Within LDA, Cu1 In2 Ni2 (P3m1, #156) (in the Ni2AgIn2 lattice) is found to have an electronic density of states near the Fermi level (within about 0.2 eV) of 0.612 states/eV per atom.
wolframite indium tantalate (-1% equibiaxial strain in (010)) was studied in r²SCAN, where its strong-absorption onset (α = 10 μm⁻¹) equals 4.769 eV, its power reflection coefficient at 589 nm equals 13.83 %, its refractive index at 589 nm equals 2.184, its extinction coefficient κ (λ = 589 nm) equals 0.000, its refractive index at 193 nm equals 2.289 and its extinction coefficient κ (λ = 193 nm) equals 1.413.
As2 Ni1 Pd1 Y2 (Pmc21, #26) (+1.6% strain along [010], no Poisson relaxation) was studied in r²SCAN, where its calculated band-gap energy equals 0.00 eV.
Within r2SCAN+rVV10, Sn1 Zr3 (P63/mmc, #194) is found to have an average volume per atom of 22.1 Å³/atom. When Sn1 Zr3 (Pm-3n) is measured, the volume is 22.31 Å³/atom (diffraction).
Within N12, CuPbF6 (P-3) (remark: doubtful: it includes the strain energy of another functional's geometry) is found to have a formation energy per atom of -1.76 eV per atom.
Be1 Se1 Te1 Zn1 (Pmm2, #25) (-2% equibiaxial strain in (010)) was studied in r²SCAN, where its static dielectric constant κ equals 9.1.
Hf5Ti3Ta6 (Pm) was studied in r²SCAN, where its electronic density of states near the Fermi level (within about 0.4 eV) equals 1.104 states/eV per atom.
Within r²SCAN, S1 Sb4 Se5 (C2/m, #12) is found to have a formation energy per atom of -0.21 eV per atom.
LiPd2Sb (Fm-3m) (on the lattice of YPd2Sb) was studied in mBEEF, where its electronic density of states near the Fermi level (within about 0.2 eV) equals 0.481 states/eV per atom and its average Fermi velocity equals 6.816 10⁵ m/s.
LiNbO3-type zinc metagermanate (-1.6% equibiaxial strain in (11-20)) was studied in r²SCAN, where its perpendicular strain ε⊥ along the (11-20) normal equals 1.149 %.
Ca2 O3 Pb1 (P-3m1, #164) was studied in HSE06 (remark: doubtful), where its CBM effective mass equals 0.95 m_0.
Within r2SCAN+D3(BJ)-ATM, Pd1 V6 W1 (I4/mmm, #139) is found to have an electronic density of states near the Fermi level (within about 0.2 eV) of 0.759 states/eV per atom.
Au1 Sn2 Sr1 (Cmcm, #63) was studied in r²SCAN, where its formation energy per atom equals -0.61 eV per atom.
Si4 Ta3 Ti2 (P21/c, #14) was studied in r²SCAN, where its average volume per atom equals 15.6 Å³/atom.
Cd2GeS4 (I-42m) was studied in GLLB-SC, where its direction-averaged hole mass mh (harmonic mean) equals 0.909 m_0.
Within DD-r2SCANH, hexagonal beta-CuCNS ([11-20] axis strained uniaxially by -4.5%) is found to have a calculated band-gap energy of 3.95 eV. Experimentally, unstrained CuCNS (P63mc) has a band gap of 3.6 eV.